When trigonal B2Al4NAs5 [P3m1, no. 156] is calculated with PET-MAD-S 1.6 (machine-learned potential), the volume is 18.5 Å³/atom. We ran PBEsol+SOC on monoclinic TiTa2NbC4 [P2/m, no. 10] (+1.6% [010] uniaxial strain) and found that its computed band gap is 0.00 eV. When rhombohedral Al2O3 [R-3, no. 148] (+1% [0001] uniaxial strain) is calculated with PBEsol (remark: without LO-TO splitting), the highest zone-center phonon frequency is 721 cm-1. In experiments on unstrained Al2O3 (corundum, R-3c), the highest zone-centre phonon is 751 cm⁻¹ (ceramic, Raman backscattering). When β-SrCN2 is calculated with PBE, the static dielectric constant is 8.1. We ran LDA on monoclinic ordered Sn0.25Ge0.5Si0.25O2 [C2/m, no. 12] and found that its volume is 9.4 Å³/atom. We ran PBE on orthorhombic ordered Cd0.25Zn0.75S [Amm2, no. 38] and found that its hole mass (harmonic mean over directions) is 0.367 m_e. We ran PBEsol on Ru2GaP [P21] and found that its volume is 13.5 Å³/atom. We ran PBEsol on trigonal ordered W0.5Mo0.5N [P-3m1, no. 164] ((0001) biaxial strain, ε = +2.4%) and found that its lattice constant a is 2.895 Å, its lattice constant c is 5.612 Å, its density is 12.55 g/cm³, its mean distance to the nearest neighbour is 2.179 Å, its shortest distance from W to its first shell of neighbours is 2.177 Å and its longest distance from W to its first shell of neighbours is 2.177 Å. We ran GW (G0W0 from PBE) on tetragonal In2GaP3 [I-4m2, no. 119] ((001) biaxial strain, ε = -1%) and found that its computed band gap is 1.53 eV. When rhombohedral Tl4Cl7 [R-3m, no. 166] (P = 4 GPa) is calculated with PBE0, the computed band gap is 3.21 eV. When NiTi [P21/m] (-1.5% biaxial strain in the (010) plane) is calculated with PBE, the longest distance from Ni to its first shell of neighbours is 2.883 Å and the strain normal to the (010) plane is 1.669 %. We ran r²SCAN on trigonal MgCd2CoO4 [P3m1, no. 156] (remark: not the ground state) and found that its net magnetic moment is 0.38 μB/atom. We ran LDA on monoclinic Ti2IrPtSi4 [Pm, no. 6] ((100) biaxial strain, ε = -1.5%) and found that its lattice constant a is 5.120 Å, its lattice constant b is 3.870 Å, its lattice constant c is 5.496 Å, its density is 9.080 g/cm³, its mean distance to the nearest neighbour is 2.472 Å and its shortest distance from Ti to its first shell of neighbours is 2.558 Å. We ran SCAN on orthorhombic ordered ZnGa0.5Al1.5 [Pmmm, no. 47] (P = 3 GPa) and found that its density of states within about 0.2 eV of the Fermi level is 0.352 states/eV per atom. When rhombohedral ordered Sc0.5In0.5N [R-3m, no. 166] (+3% [0001] uniaxial strain) is calculated with r²SCAN, the computed band gap is 2.03 eV. We ran PBE on hexagonal Ge3C [P-6m2, no. 187] and found that its density of states within about 0.2 eV of the Fermi level is 0.221 states/eV per atom. We ran PBEsol on a sheet of WMoS4 and found that its lattice constant a is 3.145 Å, its lattice constant b is 5.652 Å, its mean distance to the nearest neighbour is 2.402 Å, its height between the outermost atoms is 3.463 Å, its shortest distance from Mo to its first shell of neighbours is 2.375 Å and its longest distance from Mo to its first shell of neighbours is 2.746 Å. When tetragonal NiCuAl2 [P4/mmm, no. 123] ((110) biaxial strain, ε = -1.5%) is calculated with PBE (remark: without LO-TO splitting), the highest zone-center phonon frequency is 354 cm-1. We ran HSE06 on Al6Sb5As [Pm] and found that its computed smallest direct gap is 1.440 eV. We ran LAK on tetragonal PdMnSb [I-4m2, no. 119] (remark: not the ground state) and found that its formation energy is -0.40 eV/atom. When FeCoO2 [P4/mmm] (+1.5% biaxial strain in the (001) plane) is calculated with PBEsol (remark: not the ground state), the strain normal to the (001) plane is -1.469 %. We ran PBE on L10 PtZn ((001) biaxial strain, ε = +1%) and found that its density of states within about 0.2 eV of the Fermi level is 0.217 states/eV per atom, its mean Fermi velocity is 10.81 10⁵ m/s, its energy relative to the unstrained cell is 0.740 meV/atom and its mean in-plane stress, positive in tension is 1.256 GPa. When trigonal ordered Cd0.5Zn0.5Se [P3m1, no. 156] is calculated with PBE (remark: doubtful), the static dielectric constant is 11.5. We ran vdW-DF-C09 on monoclinic HfPtSe4 [P2/m, no. 10] and found that its formation energy is -0.79 eV/atom. We ran GW (G0W0 from PBEsol) on Cu2O [Pn-3m] and found that its computed band gap is 1.33 eV. In experiments on Cu2O (Pn-3m), the band gap is 2.0 eV (bulk). When orthorhombic Ti3Nb2C2N3 [Imm2, no. 44] ((001) biaxial strain, ε = -0.75%) is calculated with r²SCAN, the density of states within about 0.2 eV of the Fermi level is 0.395 states/eV per atom, the energy relative to the unstrained cell is 2.282 meV/atom and the mean in-plane stress, positive in tension is -4.485 GPa. We ran PBE on monoclinic Al2B3N3P2 [Cm, no. 8] (P = 5 GPa) and found that its mean electron effective mass is 0.47 m_e. When orthorhombic NbW3Se8 [Imm2, no. 44] ((010) biaxial strain, ε = +2%) is calculated with PBE+D3(BJ), the energy relative to the unstrained cell is 10.61 meV/atom and the mean in-plane stress, positive in tension is 4.145 GPa. We ran SevenNet-0 (machine-learned potential) on rhombohedral ordered In0.5Ga0.5AlO3 [R3, no. 146] (remark: without LO-TO splitting) and found that its highest zone-center phonon frequency is 662 cm-1. When cubic YPb3 [Pm-3m, no. 221] is calculated with optB88-vdW, the bulk modulus is 52 GPa. We ran r²SCAN on tetragonal La2IrIn8 [P4/mmm, no. 123] ((001) biaxial strain, ε = +1.2%) and found that its strain normal to the (001) plane is -0.822 %. We ran PBE on monoclinic Li4SbTaO6 [C2, no. 5] and found that its volume is 11.0 Å³/atom.